Simulation summary

With LDA, we obtain for rock-salt RbH (Fm-3m) a computed smallest direct gap of 2.487 eV. In experiments on RbH (Fm-3m), the optical gap is 4.91 eV (at an unstated temperature, by optical transmission).
With HSE06, we obtain for SnGeO4 (Cmmm) a computed smallest direct gap of 2.357 eV.
Calculations on In3AlN2As2 (C2) with r2SCAN yield a computed smallest direct gap of 0.303 eV.
With PBE, we obtain for In2Ga3AsN4 (P1) (+0.8% uniaxial strain along [001]) a computed smallest direct gap of 0.262 eV.
With GW (G0W0@PBE), we obtain for cubic perovskite cesium cadmium fluoride (+3.6% [001]/[110] shear strain) a computed smallest direct gap of 6.945 eV.
Calculations on NaAuC2N2 (R-3) with LAK yield a computed smallest direct gap of 1.969 eV.
With HSE06, we obtain for wurtzite aluminum phosphide a computed smallest direct gap of 3.276 eV. In experiments on AlP (phase not stated), the smallest direct gap is 3.62 eV (77 K).
Calculations on InGa3Al2N6 (P3m1) (-2.25% biaxial strain in the (0001) plane, other dimensions held) with HSE06@PBE yield a computed smallest direct gap of 2.215 eV.
With PBEsol, we obtain for Pb3ZrTi2O9 (Pm) (under uniaxial strain of +0.8% in the [001] direction) a computed smallest direct gap of 2.242 eV.
With PBEsol0, we obtain for BAl7N8 (Pm) a computed smallest direct gap of 5.900 eV.
Calculations on InAlO3 (Cm) (-2% biaxial strain in the (001) plane) with PBE0@PBE yield a computed smallest direct gap of 4.360 eV.
With PBE, we obtain for Sn4S7Se (R3m) (+2% uniaxial strain along [0001]) a computed smallest direct gap of 1.067 eV.